Computed values

Calculations on Co3 Cu1 Ge4 in R3 with r²SCAN yield a maximum magnetic moment on an individual atom of 0.36 μB, a magnetization of 0.11 T, an absolute spin polarisation at the Fermi level of 9 % and a ferromagnetic stabilization energy relative to the lowest competing magnetic order of 4 meV per magnetic atom.

With r²SCAN, we obtain for C1 Fe5 Ga3 in P6₃/mcm a maximum magnetic moment on an individual atom of 2.40 μB, a magnetization of 0.00 T, an absolute spin polarisation at the Fermi level of 0.00 % and a ferromagnetic stabilization energy relative to the lowest competing magnetic order of -40 meV per magnetic atom.

Calculations on Li1 O6 Rh3 in P2/m with r²SCAN (remark: the magnetic order is undecided) yield a maximum magnetic moment on an individual atom of 0.19 μB, a magnetization of 0.08 T, an absolute spin polarisation at the Fermi level of 42 % and a ferromagnetic stabilization energy relative to the lowest competing magnetic order of 0.0 meV per magnetic atom.

With r²SCAN, we obtain for F2 O1 Ru1 in Cmmm a maximum magnetic moment on an individual atom of 0.58 μB, a magnetization of 0.00 T and a ferromagnetic stabilization energy relative to the lowest competing magnetic order of -70 meV per magnetic atom.

Calculations on Nb3SeS4 in P3m1 with r2SCAN+rVV10 (remark: the magnetic order is undecided) yield a maximum magnetic moment on an individual atom of 0.45 μB, a magnetization of 0.09 T, an absolute spin polarisation at the Fermi level of 56 % and a ferromagnetic stabilization energy relative to the lowest competing magnetic order of 0.0 meV per magnetic atom.

With r²SCAN, we obtain for As1 Fe10 Ge4 K1 in P4/m a maximum magnetic moment on an individual atom of 2.81 μB, a magnetization of 1.26 T, an absolute spin polarisation at the Fermi level of 27 % and a ferromagnetic stabilization energy relative to the lowest competing magnetic order of 94 meV per magnetic atom.

Calculations on silicon hexaboride in R3̄m with r²SCAN yield a maximum magnetic moment on an individual atom of 0.09 μB, a magnetization of 0.10 T and an absolute spin polarisation at the Fermi level of 18 %.

Calculations on Ti4Al2Te in P4/nmm with r²SCAN yield a maximum magnetic moment on an individual atom of 0.88 μB, a magnetization of 0.00 T, an absolute spin polarisation at the Fermi level of 0.00 % and a ferromagnetic stabilization energy relative to the lowest competing magnetic order of -37 meV per magnetic atom.

Calculations on As4 Co2 Fe2 K1 La1 in P4̄m2 with r²SCAN yield a maximum magnetic moment on an individual atom of 2.79 μB, a magnetization of 0.00 T and an absolute spin polarisation at the Fermi level of 0.00 %.

With HSE06, we obtain for Ga2 In1 Mn1 O6 in P1̄ a maximum magnetic moment on an individual atom of 3.33 μB, a magnetization of 0.00 T and a ferromagnetic stabilization energy relative to the lowest competing magnetic order of -1 meV per magnetic atom.

Calculations on B8 Co1 Fe1 in P2/m with r²SCAN yield a maximum magnetic moment on an individual atom of 0.79 μB, a magnetization of 0.24 T and a ferromagnetic stabilization energy relative to the lowest competing magnetic order of 48 meV per magnetic atom.

Calculations on Cu1 Ni3 in R3̄m with r²SCAN (remark: the magnetic order is undecided) yield a maximum magnetic moment on an individual atom of 0.82 μB, a magnetization of 0.57 T, an absolute spin polarisation at the Fermi level of 69 % and a ferromagnetic stabilization energy relative to the lowest competing magnetic order of 0.0 meV per magnetic atom.

With r²SCAN, we obtain for La4 Li1 Ni1 in F4̄3m a maximum magnetic moment on an individual atom of 0.02 μB, a magnetization of 0.01 T and an absolute spin polarisation at the Fermi level of 1 %.

Calculations on Ge31 Mo1 Se24 Te8 in Cm with r2SCAN+rVV10 yield a maximum magnetic moment on an individual atom of 2.41 μB, a magnetization of 0.03 T, an absolute spin polarisation at the Fermi level of 52 % and a ferromagnetic stabilization energy relative to the lowest competing magnetic order of 7 meV per magnetic atom.

Calculations on Mn10AlSi9N20 in P1 with r²SCAN yield a maximum magnetic moment on an individual atom of 3.77 μB, a magnetization of 0.03 T and a ferromagnetic stabilization energy relative to the lowest competing magnetic order of -361 meV per magnetic atom.

Calculations on As2 Fe3 Mn3 P1 in P6̄2m with r²SCAN yield a maximum magnetic moment on an individual atom of 3.31 μB, a magnetization of 1.46 T, an absolute spin polarisation at the Fermi level of 54 % and a ferromagnetic stabilization energy relative to the lowest competing magnetic order of 44 meV per magnetic atom.

Calculations on Cu6 Mn1 Ta1 in Fm3̄m with r²SCAN yield a maximum magnetic moment on an individual atom of 4.03 μB, a magnetization of 0.26 T, an absolute spin polarisation at the Fermi level of 71 % and a ferromagnetic stabilization energy relative to the lowest competing magnetic order of 8 meV per magnetic atom.

Calculations on Fe1 Ga3 N3 O9 Zn8 in P1 with r²SCAN (remark: the magnetic order is undecided) yield a maximum magnetic moment on an individual atom of 3.40 μB.

Calculations on Fe9 Mn3 Si4 in Amm2 with r²SCAN yield a maximum magnetic moment on an individual atom of 2.67 μB, a magnetization of 1.86 T, an absolute spin polarisation at the Fermi level of 2 % and a ferromagnetic stabilization energy relative to the lowest competing magnetic order of 6 meV per magnetic atom. Experiment gives Fe2.25Mn0.75Si (alloy, Fm-3m) an ordered moment of 0.4 μB (for Fe, (A,C) site, average, neutron diffraction) and a saturation moment per atom of 0.65 μB (saturation magnetization).

With r²SCAN, we obtain for CoSn in P6/mmm a maximum magnetic moment on an individual atom of 1.11 μB, a magnetization of 0.00 T, an absolute spin polarisation at the Fermi level of 0.00 % and a ferromagnetic stabilization energy relative to the lowest competing magnetic order of -26.6 meV per magnetic atom.

Calculations on Cu16Ta3Nb12WO48 in C2 with r²SCAN yield a maximum magnetic moment on an individual atom of 0.04 μB and an absolute spin polarisation at the Fermi level of 97 %.

Calculations on As15 Cd8 Mo1 in P1 with r2SCAN+rVV10 yield a maximum magnetic moment on an individual atom of 1.93 μB, a magnetization of 0.00 T and a ferromagnetic stabilization energy relative to the lowest competing magnetic order of -6 meV per magnetic atom.

Calculations on Y2CoMnO6 in P21/c with HSE06 yield a maximum magnetic moment on an individual atom of 3.26 μB, a magnetization of 0.00 T and a ferromagnetic stabilization energy relative to the lowest competing magnetic order of -2 meV per magnetic atom.

Calculations on tolbachite (copper(II) chloride) in C2/m with HSE06+D3 yield a maximum magnetic moment on an individual atom of 0.65 μB, a magnetization of 0.00 T and a ferromagnetic stabilization energy relative to the lowest competing magnetic order of -3 meV per magnetic atom. As measured, it has an ordered moment of 0.5 μB (for Cu, at 2 K, by neutron diffraction, on a powder).

Calculations on Ru1 Sb1 Sr1 Zr2 in P4/nmm with r²SCAN yield a maximum magnetic moment on an individual atom of 0.21 μB, a magnetization of 0.00 T, an absolute spin polarisation at the Fermi level of 0.00 % and a ferromagnetic stabilization energy relative to the lowest competing magnetic order of -11 meV per magnetic atom.

With r2SCAN+U, we obtain for O9 P2 Sr1 V2 in Pnma (remark: the magnetic order is undecided) a maximum magnetic moment on an individual atom of 1.59 μB, a magnetization of 0.26 T and a ferromagnetic stabilization energy relative to the lowest competing magnetic order of 0.0 meV per magnetic atom.

With r²SCAN, we obtain for magnesium ferrite in Cmcm a maximum magnetic moment on an individual atom of 3.77 μB, a magnetization of 0.00 T and a ferromagnetic stabilization energy relative to the lowest competing magnetic order of -165 meV per magnetic atom. In the lab, MgFe2O4 (spinel, Fd-3m) shows an ordered moment of 3.89 μB (for Fe, Fe3+ on tetrahedral A site, 14 mol% Mg on A sites, neutron diffraction) and a saturation magnetisation of 0.14 T.

With r2SCAN+U, we obtain for Al1 O16 Sr8 V3 in C2/m (remark: the magnetic order is undecided) a maximum magnetic moment on an individual atom of 0.78 μB, a magnetization of 0.06 T and a ferromagnetic stabilization energy relative to the lowest competing magnetic order of 0.0 meV per magnetic atom.

With r²SCAN, we obtain for Ge1 Mn1 Ni1 in P6̄2m a maximum magnetic moment on an individual atom of 3.63 μB, a magnetization of 1.03 T, an absolute spin polarisation at the Fermi level of 12 % and a ferromagnetic stabilization energy relative to the lowest competing magnetic order of 7 meV per magnetic atom.

Calculations on Ni3 Pd1 in C2/m with r²SCAN yield a maximum magnetic moment on an individual atom of 0.93 μB, a magnetization of 0.66 T, an absolute spin polarisation at the Fermi level of 72 % and a ferromagnetic stabilization energy relative to the lowest competing magnetic order of 158 meV per magnetic atom. Experimentally, Ni0.75Pd0.25 (alloy, Fm-3m) has a saturation moment per atom of 0.59 μB.

Calculations on Mn35 O40 Sb2 in P1̄ with r2SCAN+U yield a maximum magnetic moment on an individual atom of 4.24 μB, a magnetization of 0.07 T and a ferromagnetic stabilization energy relative to the lowest competing magnetic order of -68 meV per magnetic atom.

Calculations on AcCu7W8O32 in C2 with r2SCAN+U (remark: the magnetic order is undecided) yield a maximum magnetic moment on an individual atom of 0.73 μB, a magnetization of 0.13 T, an absolute spin polarisation at the Fermi level of 100 % and a ferromagnetic stabilization energy relative to the lowest competing magnetic order of 0.0 meV per magnetic atom.